C5H10N2O7P2 in P-1 was studied in PET-MAD-S 1.6+D3(BJ) (machine-learned potential), where its average volume per atom equals 8.9 Å^3/atom. In experiments on it, the volume is 9.14 Å³/atom (298 K, diffraction).
Within DFT-r2SCAN, UPd2Si2 in I4/mmm is found to have an average volume per atom of 17.2 Å^3/atom. Experimentally, it has a volume of 17.67 Å³/atom (diffraction).
PtCuAl in Imma (under 2.5 GPa pressure) was studied in EAM (force field) (remark: doubtful: it relaxed to a cell whose proportions differ from the given one's by over 8%), where its average volume per atom equals 13.4 Å^3/atom.
NbMoO5 in Amm2 (under 2 GPa pressure) was studied in DFT-PBEsol, where its average volume per atom equals 13.2 Å^3/atom.
Within PET-OMat-S (machine-learned potential), Y3B in R-3m is found to have an average volume per atom of 26.9 Å^3/atom.
NaBaCdBi in F-43m was studied in DFT-r2SCAN (remark: doubtful: two programs disagree under PBEsol), where its average volume per atom equals 34.0 Å^3/atom.
Within DFT-PBEsol, HfSiO4 in Cmmm ((010) biaxial strain, ε = -1.2%) is found to have an average volume per atom of 9.9 Å^3/atom. As measured, unstrained HfSiO4 (I41/amd) has a volume of 10.73 Å³/atom (diffraction).
Co4Ag3 in R-3m (-1.5% uniaxial strain parallel to [11-20]) was studied in DFT-r2SCAN, where its average volume per atom equals 13.6 Å^3/atom.